{"compound": "CoVN2", "space_group": "R-3m, No. 166", "method": "DFT (PBE)", "volume [Å³/atom]": 9}
{"compound": "Sn2Sb2SeTe4", "space_group": "Cm", "method": "DFT (PBEsol)", "volume [Å³/atom]": 31}
{"compound": "ThSi", "space_group": "P63/mmc", "method": "DFT (PBEsol)", "volume [Å³/atom]": 33, "measured": "ThSi (Pnma): volume = 24.08 Å³/atom (diffraction)"}
{"compound": "GeCdZn2O4", "space_group": "Pm, No. 6", "method": "optB88-vdW", "volume [Å³/atom]": 13}
{"compound": "RuAsP", "space_group": "Pmn21, No. 31", "method": "DFT (PBE)", "volume [Å³/atom]": 16}
{"compound": "B20 MnSi", "space_group": "P213, No. 198", "system": "-1.6% biaxial strain in the (001) plane", "method": "MACE-MPA-0 (machine-learned potential)", "volume [Å³/atom]": 11, "measured": "unstrained MnSi (P213): volume = 11.82 Å³/atom (diffraction)"}
{"compound": "h-TiAl2", "system": "-0.75% biaxial strain in the (001) plane", "method": "EAM (force field)", "volume [Å³/atom]": 17, "measured": "unstrained TiAl2 (Cmmm): volume = 16.09 Å³/atom (diffraction)"}
{"compound": "linnaeite (Co3S4)", "method": "DFT (PBE)", "volume [Å³/atom]": 14, "measured": "volume = 14.91 Å³/atom (diffraction)"}
{"compound": "NbTiMoN3", "space_group": "Amm2, No. 38", "system": "-1.6% biaxial strain in the (001) plane", "method": "PET-OMat-S (machine-learned potential)", "volume [Å³/atom]": 10}
{"compound": "CoCu", "space_group": "P63/mmc, No. 194", "method": "MEAM (force field)", "volume [Å³/atom]": 12}
{"compound": "AgCuCrO3", "space_group": "Pnna, No. 52", "method": "PBE+U", "volume [Å³/atom]": 12}
{"compound": "2H-SiGe", "method": "PW91", "volume [Å³/atom]": 22}
{"compound": "CaSrHfTiO6", "space_group": "Pmm2, No. 25", "method": "DFT (PBEsol)", "volume [Å³/atom]": 13}
{"compound": "Li2Mg4CoAu", "space_group": "R-3m, No. 166", "system": "+1.2% uniaxial strain along [0001]", "method": "DFT (PBEsol)", "volume [Å³/atom]": 16}
{"compound": "Li3SrGaTe4", "space_group": "P-43m", "method": "BLYP", "volume [Å³/atom]": 34}
{"compound": "Rb2SnO2", "space_group": "P212121, No. 19", "method": "PET-OMat-S+D3(BJ) (machine-learned potential)", "volume [Å³/atom]": 24, "measured": "volume = 24.10 Å³/atom (diffraction)"}
{"compound": "PbSn4Se5", "space_group": "I4/mmm, No. 139", "system": "+2.4% biaxial strain in the (001) plane", "method": "DFT (PBE)", "volume [Å³/atom]": 30}
{"compound": "NaBiTi2O6", "space_group": "R3, No. 146", "system": "at 4 GPa", "method": "SevenNet-0+D3(BJ) (machine-learned potential)", "volume [Å³/atom]": 11}
{"compound": "gamma′-Ni3Al", "space_group": "Pm-3m, No. 221", "system": "+1.6% uniaxial strain along [001]", "method": "MEAM (force field)", "volume [Å³/atom]": 11}
{"compound": "Tl2SnCl6", "space_group": "Fm-3m, No. 225", "system": "-1.2% biaxial strain in the (001) plane", "method": "DFT (PBEsol)", "volume [Å³/atom]": 26, "measured": "unstrained Tl2SnCl6 (Fm-3m): volume = 27.53 Å³/atom (diffraction)"}
{"compound": "alpha-WB", "space_group": "I41/amd, No. 141", "system": "-1.5% uniaxial strain along [001]", "method": "PET-OMAD-S (machine-learned potential)", "volume [Å³/atom]": 10, "measured": "unstrained WB (I41/amd): volume = 10.27 Å³/atom (diffraction)"}
{"compound": "SnZrGe2Si2N8", "space_group": "Pm", "method": "PET-OMAD-S (machine-learned potential)", "volume [Å³/atom]": 13}
{"compound": "CuAu-ordered Ga2AsSb", "space_group": "P-4m2, No. 115", "method": "r2SCAN meta-GGA", "volume [Å³/atom]": 26}
{"compound": "ZnAl2S4", "space_group": "Fd-3m", "method": "DFT-LDA", "volume [Å³/atom]": 17, "measured": "volume = 17.88 Å³/atom (diffraction)"}
{"compound": "Ti4AlInN2", "space_group": "P-6m2, No. 187", "method": "DFT-LDA", "volume [Å³/atom]": 13}
{"compound": "LiSbSe2", "space_group": "R-3m, No. 166", "method": "DFT (PBE)", "volume [Å³/atom]": 23}
{"compound": "CdMnS2", "space_group": "Cm, No. 8", "system": "+0.8% uniaxial strain along [100]", "method": "PET-OMat-S+D3(BJ) (machine-learned potential)", "volume [Å³/atom]": 23}
{"compound": "CsAgF3", "space_group": "I4/mcm, No. 140", "system": "+1.6% biaxial strain in the (001) plane", "method": "DFT (PBEsol)", "volume [Å³/atom]": 18, "measured": "unstrained CsAgF3 (I4/mcm): volume = 17.94 Å³/atom (diffraction)"}
{"compound": "rhombohedral NdOF", "space_group": "R-3m", "method": "CHGNet 0.3.0+D3(BJ) (machine-learned potential)", "volume [Å³/atom]": 15, "measured": "volume = 14.74 Å³/atom (diffraction)"}
{"compound": "TaWC2", "space_group": "P4/mmm, No. 123", "method": "DFT (PBEsol)", "volume [Å³/atom]": 11}
{"compound": "MoNbSe4", "space_group": "Cmmm, No. 65", "method": "DFT (PBE)", "volume [Å³/atom]": 23}
{"compound": "Ag4In7Sb", "space_group": "R3m, No. 160", "method": "SevenNet-0 (machine-learned potential)", "volume [Å³/atom]": 26}